Formula & Symmetry & System & Theory & Remark & Total magnetic moment per atom [Bohr magnetons per atom] & lab value \\
\hline
Cs$_3$OsS$_4$ & I4/mmm & - & LAK & - & 0.12 & - \\
Mn$_2$CoGe & P4/mmm & (001) plane strained biaxially by -1.5% & HSE12 & doubtful: it relaxed to a cell whose proportions differ from the given one's by over 8% & 2.60 & unstrained Mn2CoGe (F-43m): saturation moment per atom 0.7475 μB (polycrystal, 5 K, SQUID) \\
MnI$_2$ & C2/m & at the lattice parameters of MnAt$_2$ & HSE06+D3(BJ) & - & 0.00 & - \\
RuFe$_3$Ga$_4$ & P4/mmm & - & PBEsol & - & 0.29 & - \\
CsIrF6 & R-3m & +1.5% uniaxial strain along [0001], other dimensions held & PBEsol & - & 0.25 & - \\
Y$_2$CoMnO$_6$ & R$\bar{3}$ & - & r2SCAN-L & - & 0.40 & - \\
Ba$_2$MnP$_2$O$_8$ & C2/m & (001) plane strained biaxially by +0.8% & PBEsol & - & 0.38 & - \\
Ti$_4$CoCu$_8$Al$_3$ & P4/mmm & (001) plane strained biaxially by +0.8% & HSE06 & doubtful: the cells may be in different spin or electronic states, so their differences needn't come from the stated change & 0.36 & - \\
FeBi$_2$F$_8$ & C2/m & (001) plane strained biaxially by +1.5% & LDA & - & 0.36 & - \\
NiMn$_2$TiO$_6$ & R3 & - & PBEsol & - & 0.60 & - \\
MnCu$_2$Ga & Fm$\bar{3}$m & input cell with Fm-3m symmetry & r²SCAN & - & 0.97 & - \\
CsKUBr$_6$ & F$\bar{4}$3m & - & PBEsol & - & 0.22 & - \\
Ba2NiP2 & I4/mmm & at 1 GPa & PBEsol & - & 0.14 & - \\
RhCo3C & Pm-3m & - & LDA & - & 0.86 & - \\
ReF$_6$ & P$\bar{3}$1m & - & LDA & - & 0.14 & - \\
CoPt7 & Fm-3m & - & TM & - & 0.45 & - \\
LiUFe$_4$Sb$_4$ & Cmmm & - & PBEsol & - & 1.16 & - \\
CoNi$_3$Cu$_4$ & I4/mmm & at a pressure of 15 GPa & HSE06 & - & 0.46 & - \\
AgNi$_2$VS$_4$ & P$\bar{4}$2m & - & HSE06 & - & 0.25 & - \\
GdCoPbSi$_2$ & Ama2 & - & HISS & - & 1.40 & - \\
CaV$_3$O$_8$ & C2/m & - & MS0 & - & 0.08 & - \\
RuFeP$_2$ & P2$_1$/m & (001) plane strained biaxially by +1% & r2SCAN-L & - & 0.09 & - \\
MnPt2Al & Cmmm & +1% biaxial strain in the (010) plane & WC & not the ground state & 1.05 & - \\
MnAu$_2$In & Pmmm & - & r²SCAN & - & 0.00 & - \\
BiVCl$_6$ & R$\bar{3}$ & - & HSEsol & - & 0.25 & - \\
Fe$_3$CoSi$_4$ & R3 & (0001) plane strained biaxially by +2.4% & WC & - & 0.26 & - \\
GdTiO3 & P63/mmc & - & PBEsol+SOC & - & 1.35 & GdTiO3 (phase not stated): saturation moment per atom 1.2 μB (4.2 K, saturation at 6.0 T, magnetization) \\
SrYMg$_4$Co$_2$ & Amm2 & at the lattice parameters of SrYMg$_4$Pt$_2$ & PBEsol & - & 0.05 & - \\
stibivanite (Sb2VO5) & C2/c & spins ferromagnetic & LAK & - & 0.12 & - \\
Ni$_3$FePt$_4$ & P4/mmm & - & OFR2 & - & 0.85 & - \\
Fe$_5$Ge & P$\bar{3}$m1 & (11$\bar{2}$0) plane strained biaxially by -1% & PBEsol & - & 1.63 & - \\
NpBi & Fm-3m & - & optB88-vdW & - & 1.99 & - \\